NbTaO5 (space group Pm), -1.5% uniaxial strain along [100]; MACE-MPA-0 (machine-learned potential) (remark: doubtful); energy relative to the unstrained cell 1.801 meV/atom; uniaxial stress, positive in tension -2.667 GPa
AlGaInP3 (space group C2221); DFT (LDA) (remark: doubtful: it includes the strain energy of another functional's geometry); energy relative to the Imm2 order 0.496 meV/atom
GaB2As3 (space group P3m1); PET-MAD-S 1.6 (machine-learned potential); volume 16.4 Å³/atom
In2CdMg2SiO8 (space group Cm), -0.8% biaxial strain in the (001) plane; DFT-PBE; mean electron mass 0.27 m_e
SnMgO2 (space group P4mm), at 8 GPa; PBE+D3(BJ); change in volume -18.50 %
GaAlAg2Te4 (space group I-4); DFT (r2SCAN); volume 30.7 Å³/atom
CdS (space group F-43m), on the lattice of CdSe; PW91; Poisson's ratio (Hill average) 0.234; longitudinal speed of sound in a polycrystal 3.637 km/s; transverse speed of sound in a polycrystal 2.142 km/s; elastic Debye temperature 228.1 K; vs experiment: unstrained CdS (P63mc): Poisson's ratio = 0.364 (isotropic average of measured elastic constants), longitudinal speed of sound = 4.25 km/s (single crystal, low temperature, resonant Brillouin scattering); unstrained CdS (wurtzite, P63mc): transverse speed of sound = 1.84 km/s, Debye temperature = 220 K
SiC (space group I-4m2), +2% biaxial strain in the (001) plane; DFT-PBEsol; lattice constant a 3.018 Å; lattice constant c 23.66 Å; density 3.089 g/cm³; mean distance to the nearest neighbour 1.826 Å; shortest distance from C to its first shell of neighbours 1.735 Å; longest distance from C to its first shell of neighbours 1.875 Å; vs experiment: unstrained SiC (moissanite, P63mc): density = 3.22 g/cm³ (single crystal)
Ba2SbNbO6 (space group P4/mmm); MACE-MPA-0 (machine-learned potential); volume 15.5 Å³/atom
cubic perovskite HfPbO3; revPBE (remark: doubtful: it includes the strain energy of another functional's geometry); energy of formation -2.36 eV/atom
VNb2Si6 (space group C222); revPBE; energy of formation -0.49 eV/atom
rhombohedral GeTe, +1.5% biaxial strain in the (0001) plane, other dimensions held; DFT-PBE; hole mass (harmonic mean over directions) 0.164 m_e; vs experiment: GeTe (R3m): hole mass = 0.3 m_e (2e+20 carriers per cm³, density-of-states)
beta-Mg3As2 (space group P-3m1); r2SCAN0; computed smallest direct gap 2.756 eV; vs experiment: Mg3As2 (cubic, Ia-3): band gap = 2.6 eV
L10 CuAu (space group P4/mmm), +1% biaxial strain in the (001) plane; DFT-PBE; density of states within about 0.2 eV of the Fermi level 0.315 states/eV per atom; mean Fermi velocity 11.31 10⁵ m/s
Al2Ga2InYSb6 (space group Cm); DFT-PBEsol (remark: doubtful: the gap is so narrow that the bands may be inverted); hole mass (harmonic mean over directions) 0.106 m_e
beta-Co; WC; density of states within about 0.2 eV of the Fermi level 1.135 states/eV per atom; mean Fermi velocity 3.770 10⁵ m/s; spin polarisation near the Fermi level -72.91 %; largest spin moment on one atom 1.659 μB; vs experiment: Co (cubic close-packed (fcc), nanocrystalline, Fm-3m): ordered moment = 1.8 μB (film, 21.6 nm, for Co, 300 K, SQUID magnetometry)
TiSiO4 (space group Cmmm); SCAN; bulk modulus 268 GPa
Sn2Pb5Si (space group P3m1); PET-MAD-S 1.6 (machine-learned potential) (remark: without LO-TO splitting); top optical phonon 296 cm-1
SnZnO2 (space group P3m1); MACE-MPA-0 (machine-learned potential) (remark: doubtful: it relaxed to a cell whose proportions differ from the given one's by over 8%); energy of formation -1.28 eV/atom
PdCo3Te4 (space group P2/m), -3.6% biaxial strain in the (100) plane; MACE-MPA-0 (machine-learned potential); volume 18.3 Å³/atom
InNi2Sb (space group Fm-3m), at 6 GPa; DFT-PBE; density of states within about 0.2 eV of the Fermi level 0.483 states/eV per atom; mean Fermi velocity 4.678 10⁵ m/s
PbCl2, 2D slab; DFT-PBE (remark: without LO-TO splitting); top optical phonon 177 cm-1
NiPtFe2 (space group C2/m); DFT-PBE; energy of formation -0.08 eV/atom
FeMnB8 (space group P2/m); DFT-PBEsol; net moment 0.05 μB/atom
HgCd4Mg3Se8 (space group Pm); MACE-MPA-0 (machine-learned potential); energy of formation -0.81 eV/atom
Li4NCl (space group R-3m), -2% biaxial strain in the (0001) plane; DFT-PBEsol; lattice constant a 3.540 Å; lattice constant c 19.79 Å; density 1.791 g/cm³; mean distance to the nearest neighbour 2.054 Å; shortest distance from Cl to its first shell of neighbours 2.470 Å; longest distance from Cl to its first shell of neighbours 2.470 Å; vs experiment: unstrained Li4NCl (R-3m): a = 3.662, c = 19.772 Å (powder)
AlIn2ScO6 (space group R3); MACE-MPA-0 (machine-learned potential); bulk modulus 167 GPa
AlGaCu2O4 (space group P2/m), on the lattice of Cu2InAlO4; DFT (r2SCAN); computed band gap 1.32 eV; vs experiment: unstrained CuAl0.5Ga0.5O2 (alloy, R-3m): band gap = 2.84 eV (optical absorption)
NaO (space group P42/mmc); r2SCAN+rVV10 (remark: doubtful: it includes the strain energy of another functional's geometry); energy of formation -0.76 eV/atom; vs experiment: Na2O2 (hexagonal, P-62m): formation enthalpy = -513.2 kJ/mol (298 K)
SnTiBa2O6 (space group Pmm2), +2.4% biaxial strain in the (100) plane; HSE03; computed band gap 2.48 eV
Ga4InAs2Sb3 (space group R3m); DFT-PBEsol; volume 27.4 Å³/atom
Ca2SrPBi (space group P4/mmm); MACE-MPA-0 (machine-learned potential); elastic constant C44 0.59 GPa; Poisson's ratio (Hill average) 0.380; longitudinal speed of sound in a polycrystal 3.088 km/s; transverse speed of sound in a polycrystal 1.361 km/s; elastic Debye temperature 143.6 K